C3Cr2V4Zn3 in C2/c, #15 by r2SCAN → atomic volume 11.8 Å³/atom
V2CTe2 in R-3m by r2SCAN+rVV10 → atomic volume 17.8 Å³/atom
LiAu2F8 in C2/m by r2SCAN+rVV10 → atomic volume 12.6 Å³/atom
Na5IBr4 in I4/mmm by r2SCAN+rVV10 → atomic volume 27.2 Å³/atom
In5ZnZr2 in Pbam, #55 by r2SCAN → atomic volume 21.2 Å³/atom
Cl8InKPu2 in P2/m, #10 by r2SCAN+U → atomic volume 33.8 Å³/atom
PdRhSi in F-43m, #216 by r2SCAN → atomic volume 14.7 Å³/atom
BaGeP in P2_1/m, #11 by r2SCAN+rVV10 → atomic volume 29.6 Å³/atom
Ag2CuMg in I-4m2, #119 by r2SCAN → atomic volume 16.0 Å³/atom
NiPdS4 in C2/c, #15 by r2SCAN+rVV10 → atomic volume 18.3 Å³/atom
RbH2TeCl8 in P-1 by r2SCAN+rVV10 → atomic volume 27.2 Å³/atom
C9H6IN in P2_1/c, #14 by r2SCAN+rVV10 → atomic volume 11.5 Å³/atom
rubidium zirconate (Rb2ZrO3) in Cmcm, #63 by r2SCAN → atomic volume 19.6 Å³/atom
Ge3Pt4TiY2 in P-4m2, #115 by r2SCAN → atomic volume 18.4 Å³/atom
Ag2BaBi2 in I4/mmm, #139 by r2SCAN+rVV10 → atomic volume 29.4 Å³/atom
MnPtSe4 in P2/m, #10 by r2SCAN+rVV10 → atomic volume 21.5 Å³/atom
TlAgPuBr5 in C2/c by r2SCAN+U → atomic volume 35.8 Å³/atom
Nb2Mn3Si in P63/mmc by r2SCAN → atomic volume 13.7 Å³/atom
Ga3O20P6Rb in C222_1, #20 by r2SCAN → atomic volume 13.2 Å³/atom [observed: volume = 13.16 Å³/atom (298 K, diffraction)]
C16H18CdN12O2S2 in P-1, #2 by r2SCAN+rVV10 → atomic volume 10.4 Å³/atom
Tl2GaCrF6 in Pmmn by r2SCAN+U → atomic volume 17.1 Å³/atom
PtRh2Ru2 in P-3m1, #164 by r2SCAN → atomic volume 14.0 Å³/atom
LiO3PbRb in P2_1/m, #11 by r2SCAN → atomic volume 15.9 Å³/atom
LaPd4Y in Cmcm, #63 by r2SCAN → atomic volume 20.3 Å³/atom